Calculated properties

Q: What does DFT (PBEsol) give for Heusler Co2MnSi [Fm-3m] ((111) in-plane biaxial strain of -2%)?
A: The mean atomic volume is 10.5 Å3/atom.
Experimentally, unstrained Co2MnSi (Fm-3m) has a volume of 11.09 Å³/atom (diffraction).

Q: What does TM give for MgAg2TeSe4 [Imma]?
A: The mean density of states in a window of roughly ±0.4 eV centred on E_F is 0.310 states/eV per atom.

Q: What does r²SCAN+D3(BJ) give for AlSH [P1]?
A: The heat of formation is -0.70 eV atom⁻¹.

Q: What does r2SCAN meta-GGA give for copper cadmium germanium sulfide [Fmm2]?
A: The mean atomic volume is 19.8 Å3/atom.
In the lab, Cu2CdGeS4 (Pmn21) shows a volume of 19.85 Å³/atom (diffraction).

Task: estimate the r2SCAN meta-GGA result for Mo2VTi2 [R-3m] (at p = 6 GPa).
Answer: mean density of states in a window of roughly ±0.2 eV centred on E_F 1.201 states/eV per atom

Q: What does optB86b-vdW give for Fe3Pt4Si [I4/mmm]?
A: The mean density of states in a window of roughly ±0.2 eV centred on E_F is 0.729 states/eV per atom, the electron spin polarization in an energy window around E_F is -44.14 % and the maximum site-projected spin moment is 2.842 μB.

Q: What does rVV10 give for indium monoselenide [C2/m] (uniaxial [100] strain of -1%) (remark: doubtful: it relaxed to a cell whose proportions differ from the given one's by over 8%)?
A: The strain energy is 0.526 meV per atom and the axial stress under uniaxial loading (tensile positive) is -0.606 GPa.

Task: estimate the DFT (PBEsol) result for Sn2AuCu5 [Amm2] ((001) in-plane biaxial strain of -0.75%).
Answer: mean density of states in a window of roughly ±0.2 eV centred on E_F 0.255 states/eV per atom, strain energy 0.794 meV per atom and average in-plane stress (σ_xx + σ_yy)/2 (tensile > 0) -1.118 GPa

Task: estimate the r²SCAN+rVV10 result for CoBa2O2Cl2 [I4/mmm] (lattice fixed to that of Sr2CoO2Cl2).
Answer: mean NN distance 2.407 Å and mean distance d_avg of the 4 nearest atoms from the Ba site 2.647 Å

Q: What does HSE06 hybrid DFT give for Pb2ZnFeO6 [R3] (uniaxial [0001] strain of -1.5%)?
A: The maximum site-projected spin moment is 4.144 μB.

Task: estimate the MACE-MPA-0 (machine-learned potential) result for W2TaC2 [R-3m].
Answer: C44 156.6 GPa, Poisson's ratio (Voigt–Reuss–Hill average) 0.315, aggregate compressional wave velocity V_P 5.790 km/s, transverse wave speed c_T in a polycrystalline solid 3.008 km/s and θ_D from the mean sound velocity 438.2 K

Q: What does DFT (PBEsol) give for Hf3Ti2In3 [Immm] (+2.4% shear strain between [001] and [100])?
A: The theoretical E_gap is 0.00 eV.